{"compound": "HfPbS₃", "space_group": "R3c", "method": "PET-OMat-S (machine-learned potential)", "volume [Å³ per atom]": 24.3, "expt.": "HfPbS3 (Pnma): volume 23.40 Å³/atom (diffraction)"}
{"compound": "Zn₃Pb₃SeTe₅", "space_group": "Cm", "method": "DFT-PBEsol", "mean distance from the Zn site to its first shell of neighbours [Å]": 2.843}
{"compound": "Zr2PtS6", "space_group": "P-31m", "method": "M06-2X", "onset of strong absorption (10 per μm) [eV]": 4.639, "reflectance at 589 nm [%]": 20.28, "refractive index at 589 nm": 2.639, "extinction coefficient at 589 nm": 0.000, "refractive index at 193 nm": 2.399, "extinction coefficient at 193 nm": 1.736}
{"compound": "GaCoRuTa", "space_group": "F4̄3m", "system": "-2% biaxial strain in the (111) plane", "method": "DFT-PBEsol", "orbital moment of the most magnetic element [μB]": 0.034, "energy relative to the unstrained cell [meV/atom]": 15.23, "mean in-plane stress, positive in tension [GPa]": -8.700}
{"compound": "SnReMo₂S₈", "space_group": "Pm", "method": "BEEF-vdW", "remark": "doubtful: it includes the strain energy of another functional's geometry", "energy of formation [eV per atom]": -0.43}
{"compound": "double perovskite barium ferromolybdate", "method": "r2SCAN+SOC", "calculated band gap [eV]": 0.00}
{"compound": "ZnSr₃S₄", "space_group": "P4/mmm", "method": "DFT-PBEsol", "bulk modulus [GPa]": 55}
{"compound": "Na2GeN2", "space_group": "C2/m", "method": "DFT-PBEsol", "density [g/cm³]": 3.009, "mean distance to the nearest neighbour [Å]": 1.982, "lattice constant a [Å]": 5.094, "lattice constant b [Å]": 5.097, "lattice constant c [Å]": 6.724, "β of the conventional cell [°]": 112.0}
{"compound": "GaVO₃", "space_group": "R3c", "method": "MACE-MPA-0 (machine-learned potential)", "volume [Å³ per atom]": 10.4}
{"compound": "Hf₄C₂AsS", "space_group": "P6̄m2", "method": "PET-OMat-S (machine-learned potential)", "lowest optical phonon at the zone centre (negative if imaginary) [cm⁻¹]": 75.01}
{"compound": "Cr₅Ta₄Ti", "space_group": "P4/mmm", "method": "LAK", "remark": "doubtful: it includes the strain energy of another functional's geometry", "energy of formation [eV per atom]": 0.32}
{"compound": "beta-gallium(II) sulfide", "space_group": "P6₃/mmc", "system": "+1.5% uniaxial strain along [11-20]", "method": "r2SCAN+D4", "hole mass (harmonic mean over directions) [m_e]": 0.541}
{"compound": "tin(IV) sulfide", "space_group": "P2₁/c", "method": "DFT (LDA)", "mean electron mass [electron masses]": 0.31}
{"compound": "PbPd₇", "space_group": "Fm3̄m", "method": "BEEF-vdW", "volume [Å³ per atom]": 16.8}
{"compound": "cadmium tin phosphide chalcopyrite", "system": "+3% biaxial strain in the (001) plane", "method": "MS-B86bl", "calculated band gap [eV]": 0.48, "expt.": "unstrained CdSnP2 (chalcopyrite, I-42d): band gap 1.17 eV"}
{"compound": "RuMo", "space_group": "P3̄m1", "method": "DFT-r2SCAN", "density of states within about 0.2 eV of the Fermi level [states/eV per atom]": 0.995}
{"compound": "Fe₃Mn", "space_group": "P4/mmm", "method": "DFT-PBEsol", "net moment [μB per atom]": 1.80}
{"compound": "LaCu₂NaAs₂", "space_group": "P3̄m1", "system": "on the lattice of NaCu2LaP2", "method": "DFT-r2SCAN", "density of states within about 0.2 eV of the Fermi level [states/eV per atom]": 0.130}
{"compound": "magnesium iron hexahydride", "space_group": "Fm3̄m", "method": "DFT-PBEsol", "volume [Å³ per atom]": 7.1, "expt.": "volume 7.38 Å³/atom (diffraction)"}
{"compound": "UNaO₄", "space_group": "R3̄m", "system": "+2.4% biaxial strain in the (0001) plane", "method": "HSE12s", "density of states within about 0.2 eV of the Fermi level [states/eV per atom]": 0.178, "energy relative to the unstrained cell [meV/atom]": 13.37, "mean in-plane stress, positive in tension [GPa]": 6.492}
{"compound": "Sc2LiCu2", "space_group": "I4/mmm", "method": "DFT-PBEsol", "volume [Å³ per atom]": 17.0}
{"compound": "NiTa2Cl12", "space_group": "P-1", "system": "-1.2% uniaxial strain along [100]", "method": "r2SCAN+rVV10", "lattice constant a [Å]": 5.943, "lattice constant b [Å]": 6.489, "lattice constant c [Å]": 10.62, "density [g/cm³]": 4.037, "mean distance to the nearest neighbour [Å]": 2.334, "shortest distance from Ta to its first shell of neighbours [Å]": 2.261}
{"compound": "Ag₂SmGe₂", "space_group": "I4/mmm", "method": "WC", "net moment [μB per atom]": 1.14}
{"compound": "ordered YSc₀.₅Al₀.₅N₂", "space_group": "C2/m", "method": "PET-OMat-S+D3(BJ) (machine-learned potential)", "volume [Å³ per atom]": 12.1}
{"compound": "C₁₀H₄F₃NO₂S", "space_group": "P2₁/c", "system": "at 4 GPa", "method": "HSE06+D3(BJ)", "calculated smallest direct gap [eV]": 3.681}
{"compound": "NaCl-type indium monotelluride", "system": "+2% uniaxial strain along [110]", "method": "DFT-PBEsol", "reflectance at 589 nm [%]": 55.51, "refractive index at 589 nm": 4.732, "extinction coefficient at 589 nm": 3.112, "refractive index at 193 nm": 1.189, "extinction coefficient at 193 nm": 2.207}
{"compound": "chalcopyrite zinc germanium arsenide", "system": "+2.4% uniaxial strain along [100]", "method": "DFT-r2SCAN", "volume [Å³ per atom]": 22.8, "expt.": "unstrained ZnGeAs2 (I-42d): volume 22.40 Å³/atom (diffraction)"}
{"compound": "GaMn₃Hf₂", "space_group": "R3̄m", "method": "PET-OMat-S (machine-learned potential)", "shear modulus (Hill average) [GPa]": 68.00, "Young's modulus (Hill average) [GPa]": 177.8, "elastic constant C11 [GPa]": 242.8, "elastic constant C12 [GPa]": 120.6, "elastic constant C13 [GPa]": 96.51, "elastic constant C33 [GPa]": 268.6}
{"compound": "NbFeIrNi", "space_group": "Pmmm", "system": "-3% biaxial strain in the (001) plane", "method": "SCAN+rVV10", "net moment [μB per atom]": 0.40}
{"compound": "spinel zirconium(IV) nitride", "method": "DFT-r2SCAN", "energy of formation [eV per atom]": -1.82}
{"compound": "RhZnTi₄", "space_group": "P4/nmm", "system": "-0.75% uniaxial strain along [110]", "method": "DFT-r2SCAN", "volume [Å³ per atom]": 15.6}
{"compound": "MgAg₂SiO₄", "space_group": "I4̄", "system": "at 2 GPa", "method": "DFT-r2SCAN", "remark": "doubtful", "hole mass (harmonic mean over directions) [m_e]": 2.403}